Calculations on TiSnO4 [I-4m2] (+4.5% biaxial strain in the (001) plane) with DFT-HSE06 yield a calculated electronic band gap of 3.7 eV.
Calculations on monoclinic lead titanate (PbTiO3) [C2/m] with DFT-HSE06 (remark: doubtful) yield a calculated smallest direct gap of 3.961 eV.
With MS1, we obtain for trigonal Ir1 Rb1 S2 [P-3m1] a formation energy per atom of -0.6 eV per atom.
Calculations on CsMgAgS2 [Cmme] (+3% biaxial strain in the (010) plane, other dimensions held) with HISS+SOC yield a calculated electronic band gap of 3.8 eV.
Calculations on tetragonal Al3 Cu1 Ti1 [I4mm] with DFT-r2SCAN yield a V/N of 15 Å³/atom.
With r²SCAN+rVV10, we obtain for orthorhombic Al1 Fe6 Ga1 Ge4 [Immm] a density of states within about 0.4 eV of the Fermi energy of 0.443 states/eV per atom, a spin polarization near the Fermi level of -18.94 %, a maximum local spin moment of 2.226 μB and a Fe3GaGe2–Fe3AlGe2 mixing energy (P6/mmm endmembers as reference) of -0.847 meV/atom.
With rVV10, we obtain for trigonal Ga6 In2 S1 Se7 [P3m1] (+1% biaxial strain in the (0001) plane) a softest optical mode frequency at q = 0 (negative if unstable) of 11.72 cm^-1.
Calculations on hexagonal C1 Rh1 V2 [P63/mmc] with MACE-MPA-0 (machine-learned potential) yield an isotropic shear modulus μ (Hill approximation) of 79.98 GPa, a Hill Young's modulus E_H of 211.6 GPa, a second-order elastic constant C11 of 324.3 GPa, a second-order elastic constant C12 of 137.6 GPa, a second-order elastic constant C13 of 131.7 GPa and a second-order elastic constant C33 of 342.3 GPa.
Calculations on cubic Hf1 P4 Zr3 [Pm-3m] with DFT-HSE06 yield a density of states within about 0.2 eV of the Fermi energy of 0.399 states/eV per atom.
With PET-OMAD-S (machine-learned potential), we obtain for AgGaSe2 [Pmn21] a V/N of 25 Å³/atom. When AgGaSe2 (I-42d) is measured, the volume is 24.26 Å³/atom (diffraction).
With DFT-r2SCAN, we obtain for Cs2KMoBrF5 [I4mm] a magnetic moment of 0.3 μB per atom.
Calculations on hexagonal Ba1 Cd2 [P6/mmm] with DFT (LDA) (remark: without LO-TO splitting) yield an ω_max(Γ) of 130 cm^-1.